Calculated properties

| crystal | space group | case | functional | remark | result | measured |
|---|---|---|---|---|---|---|
| aluminum trichloride | R$\bar{3}$, #148 | at 1.5 GPa | rVV10 | - | lowest zone-center optical phonon frequency (negative if imaginary) 121.4 cm-1 | - |
| Mg3Cu3In | R-3m | - | hybrid DFT (HSE06) | - | calculated band gap 0.00 eV | - |
| monoclinic AuNO$_2$F$_6$ | P2/m, monoclinic | P = 2 GPa | B3LYP | - | calculated E$_g$ (direct) 4.336 eV | - |
| hexagonal WS$_2$ (tungsten sulfide) | P6$_3$mc, hexagonal | - | rev-vdW-DF2 | - | DOS within ~0.2 eV of E$_F$ 0.369 states/eV per atom | - |
| C16 Zr2Ni | I4/mcm | - | hybrid DFT (HSE06) | - | mean atomic volume 18.3 Å³ per atom | volume 18.32 Å³/atom (diffraction) |
| tetragonal GaAlNAs | P$\bar{4}$m2, tetragonal | - | vdW-DF3-opt1 | - | ΔE$_f$ -0.45 eV atom⁻¹ | - |
| trigonal ordered Hg$_{0.75}$Zn$_{0.25}$S$_{0.75}$Se$_{0.25}$ | P3m1, trigonal | - | M06-SX | - | calculated E$_g$ (direct) 0.618 eV | - |
| CrB-type ScSi | - | - | OFR2 | - | mean atomic volume 17.9 Å³ per atom | - |
| tetragonal Ba$_3$BeN$_2$Se | P4/mmm, tetragonal | - | HISS+SOC | - | mean atomic volume 25.3 Å³ per atom | - |
| trigonal InGa$_5$N$_5$Sb | P3m1, trigonal | - | vdW-DF3-opt1 | - | mean atomic volume 14.7 Å³ per atom | - |
| hexagonal intermetallic AuAg$_5$ | P$\bar{6}$2m, hexagonal | - | DFT (r2SCAN) | - | ρ(300 K) 2.7 μΩ cm | - |
| orthorhombic intermetallic CrRh | Pmma, orthorhombic | P = 6 GPa | MS-B86bl | - | mean atomic volume 12.3 Å³ per atom | - |
| monoclinic K$_2$LaBiS$_4$ (potassium lanthanum bismuth sulfide) | P2/m, monoclinic | - | hybrid DFT (HSE06) | - | mean atomic volume 28.2 Å³ per atom | - |
| hexagonal intermetallic TiAl$_3$ | P6$_3$/mmc, hexagonal | - | N12-SX | doubtful: it includes the strain energy of another functional's geometry | E − E(I4/mmm) 82.34 meV per atom | - |
| rhombohedral NiSnF$_6$ (nickel tin fluoride) | R$\bar{3}$, rhombohedral | - | DFT (r2SCAN) | - | mean atomic volume 12.9 Å³ per atom | volume 13.18 Å³/atom (diffraction) |
| tetragonal intermetallic YCu$_4$Zn$_2$ | I4/mmm, tetragonal | +0.75% (001) biaxial strain | hybrid DFT (HSE06) | - | calculated band gap 0.00 eV | - |